Simulation summary

compound & symmetry & system & experiment & functional & remark & volume [Å³ per atom] \\
\hline
intermetallic FeCoNi2 & Cm, #8 & +1% biaxial strain in the (001) plane & - & DFT-LDA & - & 10.3 \\
LiAgCl2 & Pmn21 & - & - & DFT (PBEsol) & - & 22.6 \\
Mg2PCl & P3m1, #156 & - & - & PBE+D3+SOC & - & 21.8 \\
Lu2InGaSe6 & P-3m1 & - & - & PET-MAD-S 1.6 (machine-learned potential) & - & 27.7 \\
RePtSb & F-43m & - & - & DFT-LDA & doubtful & 19.3 \\
PbSiP2 & R3m & - & - & rev-vdW-DF2 & - & 26.3 \\
L12 Pd3Pt & - & - & - & PET-OMat-S (machine-learned potential) & - & 15.3 \\
iron antimonide FeSb & Cmcm, #63 & - & - & PW91 & - & 18.4 \\
Mo4S3Se5 & P3m1 & P3m1 order with 15% unlike pairs & - & PBE+D3(BJ) & - & 18.8 \\
ZrHf2S3Se3 & P3m1, #156 & - & - & PET-MAD-S 1.6+D3(BJ) (machine-learned potential) & - & 23.9 \\
WSiAs & P4/nmm & - & - & PET-OMAD-S (machine-learned potential) & - & 15.1 \\
Cu2ZnSnSe4 & I-42m & - & volume = 22.93 Å³/atom (diffraction) & DFT (PBEsol) & - & 22.7 \\
ordered Mg0.5Zn0.5Se & Fd-3m, #227 & - & - & AM05 & - & 19.4 \\
ordered Sn0.125Ge0.875 & Amm2, #38 & -1% uniaxial strain along [100] & - & optB88-vdW & - & 25.9 \\
Ag3BO3 & R32 & -1.2% uniaxial strain along [0001] & unstrained Ag3BO3 (R32): volume = 13.59 Å³/atom (diffraction) & r2SCAN meta-GGA & - & 13.3 \\
lithium gallium arsenide LiGa2As2 & Cmmm, #65 & - & - & DFT-LDA & - & 17.6 \\
InSbSeTe2 & Imm2, #44 & +1.2% biaxial strain in the (001) plane & - & SevenNet-l3i5 (machine-learned potential) & - & 30.6 \\
SiSe2 & P6_222, #180 & - & SiSe2 (Ibam): volume = 28.28 Å³/atom (diffraction) & DFT-LDA & - & 30.4 \\
ordered Sc0.5Al0.5N & P3m1, #156 & -0.75% uniaxial strain along [0001] & - & r2SCAN meta-GGA & - & 12.3 \\
copper chromium sulfide CuCrS2 & R3m, #160 & - & volume = 16.35 Å³/atom (300 K, diffraction) & DFT (PBEsol) & - & 15.7 \\
BiNbBaNaO6 & F-43m, #216 & at 8 GPa & - & r2SCAN meta-GGA & - & 13.9 \\
indium nitride InN & - & - & volume = 15.39 Å³/atom (diffraction) & PBE+D3 & - & 16.2 \\
tetragonal KHF2 & - & +1.5% uniaxial strain along [110] & unstrained KHF2 (I4/mcm): volume = 13.68 Å³/atom (diffraction) & DFT-LDA & - & 12.3 \\
sodium titanium oxide NaTiO3 & P4mm, #99 & - & - & DFT (PBEsol) & - & 13.1 \\